First-principles data

Q: What does HSE06 give for As1 Ge1 P1 Zn1 in Cc?
A: The a is 7.901 angstrom, the unit-cell parameter b is 7.902 angstrom, the cell length c is 6.736 angstrom, the mass per unit volume is 4.733 g/cm3, the average nearest-neighbor distance is 2.372 angstrom and the β angle of the conventional unit cell is 125.5 deg.

Q: What does r2SCAN+D3(BJ) give for In4 S1 Se3 Te2 in R3m?
A: The a is 4.014 angstrom, the cell length c is 57.45 angstrom, the mass per unit volume is 6.113 g/cm3 and the average nearest-neighbor distance is 2.749 angstrom.

Task: estimate the r2SCAN result for SrCu2O2 in I41/amd (+1.5% biaxial strain in the (001) plane).
Answer: a 5.538 angstrom, cell length c 9.744 angstrom, mass per unit volume 5.483 g/cm3, average nearest-neighbor distance 1.960 angstrom, shortest Cu nearest-neighbour distance 1.839 angstrom and first-shell Cu bond distance (max.) 1.839 angstrom
Measurements on unstrained SrCu2O2 (I41/amd) find a = 5.469, c = 9.826 Å (powder) and a density of 5.54 g/cm³ (single crystal, X-ray density, X-ray diffraction).

Q: What does r2SCAN give for ordered Sn0.2Ge0.8 in Imma (+2.4% biaxial strain in the (100) plane)?
A: The a is 4.093 angstrom, the unit-cell parameter b is 4.244 angstrom, the cell length c is 30.06 angstrom, the mass per unit volume is 5.207 g/cm3, the average nearest-neighbor distance is 2.536 angstrom and the shortest Sn nearest-neighbour distance is 2.641 angstrom.

Q: What does HSE06 give for Pb2AlNbO6 (lead aluminum niobium oxide) in Pmm2?
A: The a is 3.911 angstrom, the unit-cell parameter b is 7.802 angstrom, the cell length c is 4.026 angstrom, the mass per unit volume is 8.520 g/cm3 and the average nearest-neighbor distance is 2.012 angstrom.

Q: What does r2SCAN give for HfPd6Zn intermetallic in P4/mmm (-0.75% biaxial strain in the (001) plane)?
A: The a is 3.915 angstrom, the cell length c is 7.899 angstrom, the mass per unit volume is 12.10 g/cm3, the average nearest-neighbor distance is 2.763 angstrom, the shortest Hf nearest-neighbour distance is 2.768 angstrom and the first-shell Hf bond distance (max.) is 2.800 angstrom.

Q: What does HSE06 give for Cs2MoF5 (cesium molybdenum fluoride) in P4/mmm (-0.75% biaxial strain in the (001) plane) (remark: not the ground state)?
A: The a is 6.705 angstrom, the cell length c is 4.173 angstrom, the mass per unit volume is 4.042 g/cm3, the average nearest-neighbor distance is 2.325 angstrom, the shortest F nearest-neighbour distance is 2.033 angstrom and the first-shell F bond distance (max.) is 2.087 angstrom.

Q: What does r2SCAN give for ZrNbV4 intermetallic in F-43m?
A: The a is 7.226 angstrom, the mass per unit volume is 6.830 g/cm3, the average nearest-neighbor distance is 2.698 angstrom, the shortest V nearest-neighbour distance is 2.549 angstrom and the first-shell V bond distance (max.) is 2.560 angstrom.

Q: What does r2SCAN give for VNi intermetallic in P2_1/m (-1.6% uniaxial strain along [010])?
A: The a is 2.485 angstrom, the unit-cell parameter b is 4.081 angstrom, the cell length c is 4.565 angstrom, the mass per unit volume is 7.878 g/cm3, the average nearest-neighbor distance is 2.420 angstrom and the shortest V nearest-neighbour distance is 2.420 angstrom.

Q: What does rev-vdW-DF2 give for 3R-tungsten disulphide (+2.4% biaxial strain in the (0001) plane)?
A: The a is 3.250 angstrom, the cell length c is 18.28 angstrom, the mass per unit volume is 7.386 g/cm3, the average nearest-neighbor distance is 2.434 angstrom, the shortest W nearest-neighbour distance is 2.433 angstrom and the first-shell W bond distance (max.) is 2.434 angstrom.
In the lab, unstrained WS2 (3R, R3m) shows a = 3.158, c = 18.49 Å and a density of 7.73 g/cm³.

Q: What does r2SCAN give for L12 trinickel aluminide?
A: The a is 3.526 angstrom, the mass per unit volume is 7.690 g/cm3, the average nearest-neighbor distance is 2.494 angstrom and the average bond length from Ni to its 12 closest atoms is 2.494 angstrom.
Measurements on it find a = 3.57 Å (property table) and a density of 7.5 g/cm³.

Q: What does r2SCAN give for B20 RuGe in P213 (+1% uniaxial strain along [111])?
A: The a is 4.866 angstrom, the mass per unit volume is 10.02 g/cm3, the average nearest-neighbor distance is 2.453 angstrom, the shortest Ru nearest-neighbour distance is 2.449 angstrom, the first-shell Ru bond distance (max.) is 3.000 angstrom and the average strain perpendicular to the loading direction is -0.231 %.
Measurements on unstrained RuGe (FeSi type, P213) find a = 4.846 Å (x-ray diffraction).

Q: What does r2SCAN give for Cs1 H4 N2 Rb1 in Pm?
A: The a is 5.000 angstrom, the unit-cell parameter b is 4.100 angstrom, the cell length c is 6.576 angstrom, the mass per unit volume is 3.124 g/cm3, the average nearest-neighbor distance is 1.515 angstrom and the β angle of the conventional unit cell is 99.15 deg.

Q: What does r2SCAN give for NiAu3 intermetallic in P4/mmm (-3% biaxial strain in the (001) plane)?
A: The a is 2.837 angstrom, the cell length c is 7.771 angstrom, the mass per unit volume is 17.25 g/cm3, the average nearest-neighbor distance is 2.691 angstrom, the shortest Au nearest-neighbour distance is 2.643 angstrom and the first-shell Au bond distance (max.) is 2.951 angstrom.

Task: estimate the r2SCAN result for Cs2GeF2Cl4 in I4/mmm (at 4 GPa).
Answer: a 6.538 angstrom, cell length c 9.901 angstrom, mass per unit volume 4.067 g/cm3, average nearest-neighbor distance 2.359 angstrom, shortest F nearest-neighbour distance 1.816 angstrom and first-shell F bond distance (max.) 1.816 angstrom

Q: What does r2SCAN+D3(BJ) give for H1 S2 Ta1 in R3m?
A: The a is 3.324 angstrom, the cell length c is 18.83 angstrom, the mass per unit volume is 6.804 g/cm3 and the average nearest-neighbor distance is 2.216 angstrom.